First-principles data

Crystal	Space group	System	Method	Volume [Å³/atom]	experimental value
B1 SrTe	-	-	PET-MAD-S 1.6 (machine-learned potential)	37.4	-
LaNi$_{2}$B$_{2}$C	I4/mmm, #139	-	PBE	11.8	-
zinc-blende BAs	-	-	GFN1-xTB (tight binding)	13.1	volume = 13.63 Å³/atom (diffraction)
GeSiO4	Cmmm	-	PBE	8.9	-
PbSi	F$\bar{4}$3m, #216	-	PBE	31.0	-
ordered Sn$_{0.75}$Ge$_{0.25}$O$_{2}$	C2/m, #12	+3% equibiaxial strain in (001)	PET-OMat-S (machine-learned potential)	12.1	-
ZnS	P6$_{3}$mc, #186	at 12 GPa	PET-OMat-S (machine-learned potential)	17.7	ZnS (4-layer polytype, P63mc) at ambient pressure: volume = 19.81 Å³/atom (diffraction)
Pb3SnSeTe3	P4/mmm	+0.5% uniaxial strain along [110]	GFN1-xTB (tight binding)	28.0	-